hexagonal SnCuAc (P6₃/mmc, No. 194) was studied in DFT-r2SCAN, where its magnetic moment equals 0.00 μB/atom. rhombohedral Fe₂BiKO₅ (R3, No. 146) was studied in r2SCAN+U, where its density equals 5.35 g/cm³ and its energy above competing phases equals 70 meV/atom. Within DFT-r2SCAN, hexagonal TaTi₆Zr (P6̄m2, No. 187) is found to have a volume of 18.1 Å³/atom. In the lab, Li2CoCl4 (Cmmm) shows a saturation moment per atom of 0.34 μB (powder, in a saturating field, 2.5 K, SQUID magnetisation at 70 kOe). Li2CoCl4 (Cmmm) was studied in DFT-r2SCAN, where its magnetic moment equals 0.00 μB/atom. Measurements on FeP (Pnma) find a formation enthalpy of -30 kcal/mol (298 K). murashkoite (FeP) was studied in DFT-PBE, where its formation energy equals -0.63 eV/atom. hexagonal Be₂NbScSi₂ (P6̄m2, No. 187) (non-spin-polarized) was studied in DFT-r2SCAN, where its density equals 4.25 g/cm³, its cohesive energy equals 5.12 eV/atom and its states at Fermi level equals 0.14 per eV per atom. Within DFT-r2SCAN, rhombohedral Zr₂CaN₂ (R3̄m, No. 166) is found to have a density of 5.29 g/cm³, a cohesive energy of 5.97 eV/atom and a states at Fermi level of 0.448 per eV per atom. Within r2SCAN+U, hexagonal V₂RaF₆ (P6₃/mmc, No. 194) is found to have a largest atomic moment of 2.17 μB, a magnetisation of 0.00 T and a lead of parallel spins over the best other order of -154 meV per magnetic atom. RbCuFeF6 (P1) was studied in r2SCAN+rVV10, where its calculated least direct gap equals 1.24 eV. Within PBEsol+DMFT at 600 K, orthorhombic MnNa₂Cl₄ (Pbam, No. 55) (double counting: following, kelvin: 600) is found to have a magnetic ions' share of the states at the poorer edge of the gap by DMFT, taken as 0 if there is no gap or a wide band sets it of 0.0 % and a mean lasting moment of the Mn atoms by DMFT of 4.9 μB. Within DD-r2SCANH with spin-orbit coupling, rhombohedral Sn₄SF₆ (R3, No. 146) is found to have an excess of the least direct gap over the band gap by DD-r2SCANH of 0.22 eV. Within DFT-PBE, orthorhombic Rh₂CeSi (Cmcm, No. 63) is found to have a calculated band gap of 0.00 eV. Within DFT-r2SCAN, MnFeB2 (Pmc21) is found to have a density of 6.61 g/cm³, an energy above competing phases of 18 meV/atom, a cohesive energy of 5.44 eV/atom and a states at Fermi level of 0.47 per eV per atom. Within DFT-r2SCAN, monoclinic NbLiNa₂O₄ (Pc, No. 7) is found to have a bulk modulus of 50 GPa. rhombohedral BiSbAs₂ (R3m, No. 160) was studied in DFT-r2SCAN, where its bulk modulus equals 38 GPa. GaTaO4 (Cmmm) (gap: HSE06, wavelength: 589, thickness: 500) was studied in r2SCAN with independent particles and HSE06's gap, at 589 nm, where its refractive index at 589 nm, if that lies below the direct gap equals 2.14 and its birefringence at 589 nm, if that lies below the direct gap equals 0.183. triclinic BiMnO₅As (P1̄, No. 2) was studied in r2SCAN+rVV10, where its formation energy equals -1.64 eV/atom. CeCo2Ni3 (P6/mmm) (no spin) was studied in DFT-r2SCAN, where its volume equals 13.1 Å³/atom. Within DFT-r2SCAN, monoclinic Lu₄O₅S (P2/m, No. 10) is found to have a volume of 14.8 Å³/atom. Measurements on Al2YSi2 (P-3m1) find a volume of 20.06 Å³/atom (diffraction). Within DFT-PBE, trigonal Al₂YSi₂ (P3̄m1, No. 164) is found to have a volume of 20.1 Å³/atom. Within DFT-r2SCAN, orthorhombic U₂ThO₆ (Immm, No. 71) is found to have a density of 10.61 g/cm³ and a cohesive energy of 7.60 eV/atom. Within DFT-r2SCAN, hexagonal Zn₃Na₂KSb₃ (P6̄m2, No. 187) is found to have an electronic permittivity by r2SCAN of 10.32. Within evGW0, monoclinic SnNa₂GeF₆ (Pm, No. 6) is found to have a calculated band gap of 6.66 eV. Within DFT-r2SCAN, LaCu2B2C (I4/mmm) is found to have a magnetic moment of 0.00 μB/atom. Within rev-vdW-DF2, orthorhombic InTlTeSe (Ima2, No. 46) is found to have a calculated band gap of 0.52 eV. Within DFT-PBE, rhombohedral WCsF₇ (R3m, No. 160) is found to have a formation energy of -2.77 eV/atom. Within PET-OMat, by heating in classical dynamics, rhombohedral Fe₂TlKO₄ (R3̄, No. 148) (temperature: 800) is found to have a temperature of its mean structure's first change of symmetry in dynamics under a universal potential of 375 K. Within DFT-r2SCAN, monoclinic GaLi₄SbO₆ (C2, No. 5) is found to have a magnetic moment of 0.00 μB/atom. Within DFT-HSE06, tetragonal K₃TaO₈ (I4̄2m, No. 121) is found to have a calculated band gap of 5.51 eV. monoclinic ThLa₃O₅N (Pm, No. 6) was studied in DFT-r2SCAN, where its volume equals 16.4 Å³/atom. Within DFT-r2SCAN, Tm3Lu3AuBi2 (P-62m) is found to have a formation energy of -0.67 eV/atom. tetragonal LiKS (P4/nmm, No. 129) was studied in DFT-r2SCAN, where its density equals 2.01 g/cm³, its energy above competing phases equals -41 meV/atom and its cohesive energy equals 3.22 eV/atom.